Simulation summary

Cd2TiNbO6 (space group R-3), pH: 7 / a Pourbaix diagram (r2SCAN, with tabulated energies of ions and oxides) / Pourbaix decomposition energy at pH 7 and 1.23 V 0.17 eV atom⁻¹ / fraction of atoms, not counting oxygen and hydrogen, that pass into solution or the gas phase at pH 7 and a potential of 1.23 V 38 % / volume of O-bearing solid corrosion products normalized to the volume of material consumed (pH 7, 1.23 V) 0.6
Ho8Bi3O8Te (space group P4/mmm), pH: 7 / a Pourbaix diagram (r2SCAN, with tabulated energies of ions and oxides) / Pourbaix decomposition energy at pH 7 and 1.23 V 1.63 eV atom⁻¹ / fraction of atoms, not counting oxygen and hydrogen, that pass into solution or the gas phase at pH 7 and a potential of 1.23 V 67 % / volume of O-bearing solid corrosion products normalized to the volume of material consumed (pH 7, 1.23 V) 0.4
LaTcO5 (space group I41/amd), pH: 7 / a Pourbaix diagram (r2SCAN, with tabulated energies of ions and oxides) / Pourbaix decomposition energy at pH 7 and 1.23 V 0.23 eV atom⁻¹ / fraction of atoms, not counting oxygen and hydrogen, that pass into solution or the gas phase at pH 7 and a potential of 1.23 V 100 % / volume of O-bearing solid corrosion products normalized to the volume of material consumed (pH 7, 1.23 V) 0.0
HfNb12O29 (space group I-4m2), pH: 7 / a Pourbaix diagram (r2SCAN, with tabulated energies of ions and oxides) / Pourbaix decomposition energy at pH 7 and 1.23 V 0.27 eV atom⁻¹ / fraction of atoms, not counting oxygen and hydrogen, that pass into solution or the gas phase at pH 7 and a potential of 1.23 V 0.00 % / volume of O-bearing solid corrosion products normalized to the volume of material consumed (pH 7, 1.23 V) 1.0